DFT results

At the r²SCAN level, NiZn2 (Immm) shows a volumetric mass density of 8.56 g/cm3, a formation energy ΔEcp relative to the most competing phases of 46 meV per atom, a cohesive energy Ec of 2.71 eV per atom and a N(EF) of 0.34 per eV per atom.
At the HSE06 level, cubic strontium fluoride (Fm-3m, cubic) shows a calculated Eg of 9.10 eV.
According to r2SCAN+D4, Ge3W4Se3S8 (P3, trigonal) has a total magnetic moment per atom of 0.00 Bohr magnetons per atom.
At the r²SCAN level, Sr3CaSc3In4GaO16 (Pm, monoclinic) shows an E_f of -2.78 eV per atom.
At the r2SCAN, at 300 K with vibrations level, LaSbSiO6 (P-6c2, hexagonal) shows a vibrationally corrected r²SCAN volume at 300 K of 12.72 Å3/atom.
At the r2SCAN+rVV10 level, FeTlAlH6 (iron thallium aluminum hydride) (C2/m, monoclinic) shows a volumetric mass density of 4.58 g/cm3, a formation energy ΔEcp relative to the most competing phases of 87 meV per atom and a cohesive energy Ec of 2.76 eV per atom.
According to r²SCAN, LiTaO2 (lithium tantalum oxide) (R3m, rhombohedral) has a G of 90 GPa and a Young's modulus E of 230 GPa.
According to r²SCAN, the (11-24) surface plane of KAuTe (potassium gold telluride) (P6_3/mmc, hexagonal) has an E_surf of 0.24 J/m2.
At the r2SCAN+rVV10 level, CsInSb4 (cesium indium antimonide) (Pnma, orthorhombic) (temperature: 300) shows a κL along c at 300 K (r2SCAN-BTE) of 0.59 W/(m·K).
At the HSE06 level, Ba4Zr(PO4)4 (R-3m, rhombohedral) shows a calculated Eg of 4.98 eV.
According to r2SCAN+U+rVV10, PbCu2O3 (lead copper oxide) (Pmmn, orthorhombic) has a total magnetic moment per atom of 0.00 Bohr magnetons per atom.
According to phonons alone in r2SCAN, at 300 K, the Li-Pd-Be compound LiPdBe2 (Fm-3m, cubic) (spin-orbit: if heavy) has a phonon-limited electrical resistivity at 300 K of 10.76 μΩ·cm and an electron mean free path λ at 300 K (r2SCAN, with any SOC correction) of 6.6 nm.
According to r²SCAN, CuAl4As3Te2 (I-4m2, tetragonal) has a volume of 24.6 Å3/atom.
According to r2SCAN+rVV10, tungsten diselenide (WSe2) (P6_3mc, hexagonal) has a volume of 20.7 Å3/atom. Measurements on WSe2 (P63/mmc) find a volume of 20.26 Å³/atom (diffraction).
At the r²SCAN level, the Mn-Pt-Ga compound MnPtGa (F-43m, cubic) shows a solar absorptivity of a planar surface of 39 %, a visible light transmission (VLT) at 10 nm film thickness of 29 %, a plasmonic FOM (−Re ε/Im ε) at 633 nm of 0.13 and a reflectance at 633 nm of 53 %.
At the r²SCAN level, MoAlB4 (molybdenum aluminum boride) (P6/mmm, hexagonal) shows a total magnetic moment per atom of 0.00 Bohr magnetons per atom.
According to r2SCAN+rVV10, PtSnSb2 (platinum tin antimonide) (Immm, orthorhombic) has a G of 39 GPa and a Young's modulus E of 103 GPa.
According to r²SCAN, VFe9Co2Si4 (Cmmm) has an E_f of -0.28 eV per atom.
At the r²SCAN level, the (10-11) surface of Hf2ZnN (P63/mmc) shows a WF of 3.76 eV.
At the r²SCAN level, Nb3W (Cmmm) shows a G of 40 GPa and a Young's modulus E of 113 GPa.
At the a fit to the RPA's screening (on r2SCAN's bands) level, perovskite KTO shows an inverse screening length of 1.40 Å⁻¹.
At the Boltzmann equation in r2SCAN level, ordered K0.625Na0.25Li0.125Si (P2_12_12_1, orthorhombic) shows a relative coherence contribution to the lattice thermal conductivity at 300 K (BTE, r2SCAN) of 58.00 %, a r2SCAN Boltzmann-transport lattice thermal conductivity anisotropy (highest/lowest direction) at 300 K of 1.14, a minimum over directions of the lattice thermal conductivity κl at 300 K from r2SCAN Boltzmann transport of 0.47 W/(m·K), a mean phonon Γ/ω at 300 K (r2SCAN BTE) of 5.20 % and a mean phonon thermal conductivity at 300 K calculated with the r2SCAN functional of 0.50 W/(m·K).
At the r2SCAN+U level, CsBaCuO2 (cesium barium copper oxide) (Pnma, orthorhombic) shows a G of 19 GPa and a Young's modulus E of 49 GPa.
At the HSE06 level, Sr2Ir3O8 (C2/m) shows a calculated min. direct gap of 1.52 eV.